{"formula": "C14 TaMn2", "case": "-1% (10-10) biaxial strain", "xc": "PBEsol", "atomic volume [Å^3/atom]": 12.6, "experimental value": "unstrained TaMn2 (P63/mmc): volume 13.26 Å³/atom (diffraction)"}
{"formula": "lithium bismuth hafnium oxide (LiBiHf2O6)", "sg": "R3", "xc": "PBEsol", "atomic volume [Å^3/atom]": 12.8}
{"formula": "potassium lanthanum oxide (KLaO2)", "sg": "R-3m", "case": "+3.6% (10-10) biaxial strain", "xc": "PET-OMat-S+D3(BJ) (machine-learned potential)", "atomic volume [Å^3/atom]": 19.4, "experimental value": "unstrained KLaO2 (R-3m): volume 18.49 Å³/atom (diffraction)"}
{"formula": "ZnGaS2Cl", "sg": "P2/m", "xc": "LDA", "atomic volume [Å^3/atom]": 19.1}
{"formula": "B13P2", "sg": "R-3m", "case": "at 8 GPa", "xc": "PBEsol", "atomic volume [Å^3/atom]": 8.5}
{"formula": "GeSSe", "sg": "P3m1", "xc": "PBE+D3(BJ)", "atomic volume [Å^3/atom]": 20.8}
{"formula": "AuScZn2 intermetallic", "sg": "Fm-3m", "xc": "r²SCAN", "atomic volume [Å^3/atom]": 16.1}
{"formula": "BaSrTi2O6", "sg": "Pmm2", "xc": "rigid-ion Morse (force field)", "remark": "doubtful", "atomic volume [Å^3/atom]": 12.4}
{"formula": "W3Al intermetallic", "sg": "Immm", "case": "uniaxial strain ∥ [001]: +2.4%", "xc": "EAM (force field)", "atomic volume [Å^3/atom]": 16.7}
{"formula": "NaBiS2 (sodium bismuth sulfide)", "sg": "R-3m", "xc": "MACE-MPA-0 (machine-learned potential)", "atomic volume [Å^3/atom]": 24.5}
{"formula": "Zn4S3Te", "sg": "Cm", "case": "-3% (001) biaxial strain", "xc": "Stillinger-Weber (force field)", "atomic volume [Å^3/atom]": 21.6}
{"formula": "β-In2Se3", "sg": "R-3m", "xc": "PBE+D3(BJ)", "atomic volume [Å^3/atom]": 24.8, "experimental value": "volume 27.85 Å³/atom (diffraction)"}
{"formula": "CdAlS2Cl", "sg": "P2/m", "case": "at 4.5 GPa", "xc": "SevenNet-l3i5 (machine-learned potential)", "atomic volume [Å^3/atom]": 21.2}
{"formula": "scandium manganese sulfide (Sc2MnS4)", "sg": "Fd-3m", "case": "uniaxial strain ∥ [001]: +1.6%", "xc": "SevenNet-0 (machine-learned potential)", "atomic volume [Å^3/atom]": 21.4, "experimental value": "unstrained Sc2MnS4 (Fd-3m): volume 21.30 Å³/atom (diffraction)"}
{"formula": "W2MoReS8", "sg": "Pmm2", "xc": "PBE+D3(BJ)", "atomic volume [Å^3/atom]": 17.3}
{"formula": "barium zirconium tin oxide (Ba3Zr2SnO9)", "sg": "P4/mmm", "xc": "rigid-ion Morse (force field)", "atomic volume [Å^3/atom]": 14.5}
{"formula": "Ba2SbNbO6", "sg": "Amm2", "case": "at 7.5 GPa", "xc": "PBEsol", "atomic volume [Å^3/atom]": 14.0}
{"formula": "Fe2Pt3Ni3", "sg": "P4mm", "case": "+2% biaxial strain in the (001) plane", "xc": "PET-OMat-S (machine-learned potential)", "atomic volume [Å^3/atom]": 13.2}
{"formula": "TiRuO3", "sg": "R3c", "case": "at 7.5 GPa", "xc": "PBEsol", "atomic volume [Å^3/atom]": 9.7}
{"formula": "ZrCuHg2", "sg": "F-43m", "xc": "PET-MAD-S 1.6 (machine-learned potential)", "atomic volume [Å^3/atom]": 18.7, "experimental value": "volume 21.07 Å³/atom (diffraction)"}
{"formula": "lead hafnium tantalum oxide (Pb2HfTaO6)", "sg": "P4/mmm", "case": "-1% (001) biaxial strain", "xc": "PBEsol", "atomic volume [Å^3/atom]": 13.4}
{"formula": "indium gallium phosphide (InGa3P4)", "sg": "P3m1", "xc": "PBE", "atomic volume [Å^3/atom]": 22.2}
{"formula": "beta′-AuZn", "xc": "AM05", "atomic volume [Å^3/atom]": 15.2, "experimental value": "volume 15.58 Å³/atom (diffraction)"}
{"formula": "lithium bismuth niobium oxide (Li2BiNbO6)", "sg": "R-3", "case": "+1% (0001) biaxial strain", "xc": "PET-MAD-S 1.6 (machine-learned potential)", "atomic volume [Å^3/atom]": 11.3}
{"formula": "LiTiTe2", "sg": "P-3m1", "xc": "LDA", "atomic volume [Å^3/atom]": 21.6}
{"formula": "MnTi2SnO6", "sg": "R3", "xc": "PBEsol", "atomic volume [Å^3/atom]": 11.3}
{"formula": "Al2B2N3As", "sg": "R3m", "case": "at 1 GPa", "xc": "LDA", "atomic volume [Å^3/atom]": 9.9}
{"formula": "cobalt gold germanide (CoAuGe2)", "sg": "Pmn21", "xc": "PET-OMat-S (machine-learned potential)", "atomic volume [Å^3/atom]": 16.0}
{"formula": "In", "sg": "I4/mmm", "xc": "PBE+D3", "atomic volume [Å^3/atom]": 26.7, "experimental value": "volume 25.49 Å³/atom (diffraction)"}
{"formula": "beta-cristobalite silica", "sg": "I-42d", "case": "+1% (001) biaxial strain", "xc": "PBE", "atomic volume [Å^3/atom]": 15.9, "experimental value": "unstrained SiO2 (P3221): volume 12.54 Å³/atom (diffraction)"}
{"formula": "Pt6AgIn intermetallic", "sg": "P4/mmm", "case": "+2% (110) biaxial strain", "xc": "r²SCAN", "atomic volume [Å^3/atom]": 16.3}
{"formula": "hafnium zirconium molybdenum silicide (HfZrMo2Si2)", "sg": "Pmc21", "case": "+1.6% (001) biaxial strain", "xc": "r²SCAN", "atomic volume [Å^3/atom]": 17.0}